{"compound": "Ca₂InO₃F", "space_group": "No. 129", "method": "HSE", "theoretical direct gap Eg,dir [eV]": 4.689}
{"compound": "MgBe2Zn2S5", "space_group": "R3m", "method": "HSE", "theoretical direct gap Eg,dir [eV]": 4.045}
{"compound": "1T-HfS₂", "space_group": "No. 164", "method": "r²SCAN+rVV10", "theoretical direct gap Eg,dir [eV]": 2.208}
{"compound": "ε-FeSi", "space_group": "P213", "system": "+3% biaxial strain in the (001) plane", "method": "HSE12", "remark": "doubtful: the k-points may have missed a band edge, or a crossing of bands", "theoretical direct gap Eg,dir [eV]": 1.977, "observed": "unstrained FeSi (cubic FeSi (B20), P213): smallest direct gap = 0.07 eV (single crystal, 7 K, spectroscopic ellipsometry)"}
{"compound": "CaGaAlSe2S2", "space_group": "P21", "system": "-1.6% biaxial strain in the (010) plane", "method": "r²SCAN", "theoretical direct gap Eg,dir [eV]": 1.706}
{"compound": "Hf₃S₄Te₂", "space_group": "No. 12", "system": "biaxially strained by +2% in the (100) plane", "method": "HISS", "remark": "doubtful", "theoretical direct gap Eg,dir [eV]": 0.337}
{"compound": "YSeI", "space_group": "Pmmn", "system": "-1% biaxial strain in the (001) plane", "method": "LDA", "theoretical direct gap Eg,dir [eV]": 1.813}
{"compound": "C₆N₄", "space_group": "No. 14", "system": "under 0.5 GPa", "method": "optB88-vdW", "theoretical direct gap Eg,dir [eV]": 2.104}
{"compound": "BaInO₆I", "space_group": "No. 149", "method": "r²SCAN", "theoretical direct gap Eg,dir [eV]": 3.043}
{"compound": "BaSn₂O₃", "space_group": "No. 15", "system": "shear strain of +1.5% between the [001] and [010] directions", "method": "vdW-DF2", "theoretical direct gap Eg,dir [eV]": 1.790}
{"compound": "SiN₂", "space_group": "No. 205", "system": "biaxially strained by -2.4% in the (001) plane", "method": "r²SCAN+D3(BJ)", "theoretical direct gap Eg,dir [eV]": 6.349}
{"compound": "Mg₂HfTiO₆", "space_group": "No. 146", "system": "uniaxial strain ε = -1.5% along [0001]", "method": "r²SCAN-L", "theoretical direct gap Eg,dir [eV]": 3.804}
{"compound": "Ba₂AgSb", "space_group": "No. 160", "method": "sX-LDA", "theoretical direct gap Eg,dir [eV]": 0.863}
{"compound": "Al₂BP₂As", "space_group": "No. 156", "system": "biaxially strained by -1.5% in the (101̄0) plane", "method": "GGA-PBEsol", "theoretical direct gap Eg,dir [eV]": 1.125}
{"compound": "antifluorite Mg₂C", "system": "biaxially strained by +3% in the (001) plane, cell otherwise fixed", "method": "DD-r²SCANH", "theoretical direct gap Eg,dir [eV]": 2.050}
{"compound": "ordered Sc₀.₂₅Al₀.₇₅N", "space_group": "No. 160", "method": "TASK", "theoretical direct gap Eg,dir [eV]": 4.312}
{"compound": "BaSr₂CaSe₄", "space_group": "No. 10", "method": "r²SCAN", "theoretical direct gap Eg,dir [eV]": 2.499}
{"compound": "Y2W2O9", "space_group": "P-1", "method": "HISS", "theoretical direct gap Eg,dir [eV]": 5.129}
{"compound": "3R-WS₂", "system": "uniaxial strain ε = -1.6% along [11̄00]", "method": "LDA", "theoretical direct gap Eg,dir [eV]": 2.004, "observed": "unstrained WS2 (3R, R3m): smallest direct gap = 2.06 eV (77 K, A exciton transition energy, exciton binding not added)"}
{"compound": "ordered Al₀.₇₅In₀.₂₅As", "space_group": "No. 215", "system": "under 1.5 GPa", "method": "mTASK", "theoretical direct gap Eg,dir [eV]": 2.506}
{"compound": "Mg5Se2Te3", "space_group": "I-4m2", "system": "+1.6% uniaxial strain along [001]", "method": "r²SCAN+SOC", "theoretical direct gap Eg,dir [eV]": 2.531}
{"compound": "In₄NPSbAs", "space_group": "No. 82", "method": "HSE", "theoretical direct gap Eg,dir [eV]": 0.263}
{"compound": "K2Li4PSb", "space_group": "Pmm2", "method": "QSGW", "theoretical direct gap Eg,dir [eV]": 2.135}
{"compound": "Cs₂NaInI₄", "space_group": "No. 10", "system": "biaxially strained by +3% in the (001) plane", "method": "LDA", "theoretical direct gap Eg,dir [eV]": 2.649}